Calculated properties

- Tl2MnSnTe4 [I-42m]: r²SCAN+rVV10 largest atomic moment 4.39 μB, magnetisation 0.00 T, lead of parallel spins over the best other order -17 meV per magnetic atom
- ZnRe2O8 [P-3m1]: rev-vdW-DF2 net moment 0.00 μB/atom
- AlAu2Zr [Fm-3m, cubic], (3 1 1) facet: DFT (r2SCAN) (remark: perhaps lowered by a distortion) surface energy 1.33 J/m2
- AgAlSnTe4 [I-4, tetragonal]: r²SCAN+rVV10 density 5.47 g/cm³, energy above competing phases 9 meV/atom, cohesive energy 3.19 eV/atom
- Co2O6Sr3 [C2/m, monoclinic]: hybrid DFT (HSE06) (remark: the magnetic order is undecided) largest atomic moment 2.89 μB, magnetisation 0.00 T; vs experimental value: Co2O6Sr3 (R-3c): saturation moment per atom = 0.4091 μB (powder, in a saturating field, SQUID magnetometry)
- F6Tl2V [I4/mmm, tetragonal]: DFT (r2SCAN) volume 17.2 Å³/atom
- (NH4)4(CO3)(HCO3)2·H2O [Fmm2, orthorhombic]: diffusion Monte Carlo on cohesion (with LDA's fixed nodes, against r²SCAN+rVV10) correction by diffusion Monte Carlo to the cohesive energy -0.01 eV per atom
- GeTe2 [I-42d, tetragonal]: HSE06, with r²SCAN's spin-orbit correction calculated band gap in the cell 0.62 eV; vs experimental value: GeTe2 (cubic): optical gap = 0.7 eV (film, annealed at 200 °C, crystallised, some Te-Te bonds, Tauc plot)
- Gd2Ni2O5 [P4/mmm, tetragonal]: r²SCAN+U density 8.18 g/cm³, energy above competing phases 276 meV/atom
- InS [Pnnm]: AFQMC on cohesion (against r²SCAN) correction by AFQMC to the cohesive energy 0.12 eV per atom
- K3TaTe4 [I-43m, cubic]: PBEsol+DMFT at 600 K with a fixed double counting magnetic ions' share of the states at the poorer edge of the gap by DMFT, taken as 0 if there is no gap or a wide band sets it 0.00 %
- BC4LiN4 [P-43m, cubic]: G0W0 from r²SCAN calculated excess of the least direct gap over the band gap by G0W0, before the exciton 0.12 eV
- GaNiO3 [P-1, triclinic]: r²SCAN+U largest atomic moment 1.03 μB, magnetisation 0.00 T, lead of parallel spins over the best other order -3 meV per magnetic atom
- GaN: AFQMC on cohesion (against r²SCAN) correction by AFQMC to the cohesive energy 0.14 eV per atom
- Ti5Si3 [P63/mcm], (10-10) surface: DFT (r2SCAN) surface energy 2.44 J/m2
- Co5Ni [P-62m, hexagonal]: DFT (r2SCAN) energy of formation 0.01 eV/atom
- Au2O3 [Fdd2, orthorhombic]: DFT (r2SCAN) shear modulus 45 GPa, Young's modulus 119 GPa
- B4CoFe3 [Pm, monoclinic], (0 1 2) facet: DFT (r2SCAN) surface energy 2.13 J/m2
- NTe3Y3 [P21/c, monoclinic]: r²SCAN+rVV10 bulk modulus 55 GPa
- ordered Na0.25Li0.75NH2 [I-4, tetragonal]: r²SCAN+rVV10 volume 8.7 Å³/atom
- V2S3 [P21/m]: DFT (r2SCAN) net moment 0.00 μB/atom
- Heusler Co2FeGe [Fm-3m, cubic]: DFT (r2SCAN) bulk modulus 212 GPa
- Nb2SnC MAX phase [P63/mmc]: DFT (r2SCAN) bulk modulus 171 GPa; vs experimental value: bulk modulus = 180 GPa (211 MAX phase, hexagonal, powder, 300 K, high-pressure synchrotron XRD in DAC)
- Br2Ca3Si [C2/m, monoclinic]: diffusion Monte Carlo on cohesion (with LDA's fixed nodes, against r²SCAN+rVV10) correction by diffusion Monte Carlo to the cohesive energy -0.32 eV per atom